Computed values

With r2SCAN+rVV10, we obtain for rhombohedral ordered KBa₀.₅Sr₀.₅I₃ [R3, rhombohedral] an energy above hull (E_hull) of 57 meV atom⁻¹, an E_coh of 3.31 eV/atom, a D_calc of 3.61 g cm⁻³ and an energy of formation including the spin-orbit interaction of -1.822 eV/atom.
Calculations on ZnV2O6 [Pbcn] with DFT-r2SCAN yield a Vzz at the Zn nucleus of 2.16 ×10²¹ V/m², a zinc electric field gradient (EFG) asymmetry parameter of 0.14, an absolute value of the nuclear quadrupole coupling constant of zinc of 6.37 MHz, a highest pure quadrupole resonance frequency of zinc of 1.90 MHz, a Vzz at the V nucleus of 4.43 ×10²¹ V/m² and a vanadium electric field gradient (EFG) asymmetry parameter of 0.30.
Calculations on orthorhombic In₇Ni₅La [Imm2, orthorhombic] with DFT-r2SCAN yield an unscreened free-electron (Drude) plasma energy of 2.68 eV, a minimum unscreened plasma energy over polarizations of 2.31 eV, a lowest plasmon frequency of 12.67 eV, an absorptance averaged over the solar spectrum in the opaque limit of 42 %, a fraction of daylight transmitted by a 10-nm-thick film of 24 % and a width of the hyperbolic frequency range of 0.00 eV.
With DFT-r2SCAN, we obtain for tetragonal AlFeIr₂ [P4/mmm, tetragonal] a largest magnetic moment from the spin density integrated over an atomic sphere of 3.35 Bohr magnetons.
With r2SCAN+U+rVV10, we obtain for trigonal TiH₂P₂O₆ [P3̄, trigonal] an effective mass of holes in the a–b plane of 5.8 m_e and a hole effective mass along c of 4.0 m_e.
With DFT-r2SCAN, we obtain for tetragonal CuPt₂Fe [I4/mmm, tetragonal] a dNN(Fe–Pt) of 2.65 Å and a dNN(Pt–Cu) of 2.65 Å.
Calculations on trigonal Re₂MnAc₃N₈ [P3̄m1, trigonal] with DFT-r2SCAN yield a Fermi-level density of states g(EF) in the presence of SOC of 0.18 per eV per atom.
Calculations on tetragonal Ni₂MgPr₂ [P4/mbm, tetragonal] with DFT-r2SCAN yield an incompressibility of 63 GPa.
With DFT-r2SCAN, we obtain for NdMnAsO [P4/nmm] a per-atom electron population of the occupied As(4p) states of 4.3, a normalized first moment of the occupied As 4p projected density of states about the VBM of -2.71 eV, a per-atom electron population of the occupied O(2p) states of 4.8 and a normalized first moment of the occupied O 2p projected density of states about the VBM of -3.83 eV.
Calculations on cubic PtIrTiMg [F4̄3m, cubic] with DFT-r2SCAN yield an average Bader volume per Mg atom of 4.8 Å^3, an average Bader volume per Ti atom of 9.0 Å^3, an average Bader volume per Ir atom of 23.6 Å^3 and an average Bader volume per Pt atom of 23.0 Å^3.
With r2SCAN+rVV10, we obtain for monoclinic W₂NaO₂F₉ [P2/c, monoclinic] a cohesive energy with SOC of 5.06 eV/atom.
With DFT-r2SCAN, we obtain for rhombohedral HgBaO₂ [R3̄m, rhombohedral] a Bader partial charge averaged over Ba sites of 1.60 e, a Bader partial charge averaged over Hg sites of 0.75 e and a Bader partial charge averaged over O sites of -1.18 e.
Calculations on orthorhombic SnTbGe [Cmcm, orthorhombic] with DFT-r2SCAN yield an E_f of -0.70 eV/atom.
With DFT-r2SCAN, we obtain for La2TiIr3Ge4 [P-4m2] a ρλ along the worst axis of 30.6 ×10⁻¹⁶ Ω m².
Calculations on monoclinic Au₅Ag₂Ca₄ [P2/m, monoclinic] with DFT-r2SCAN yield an atomic volume of 23.3 Å^3/atom.
With r2SCAN+rVV10, we obtain for C3H7CdNO6 [Pna21] an atomic volume of 9.7 Å^3/atom. In the lab, it shows a volume of 9.98 Å³/atom (293 K, diffraction).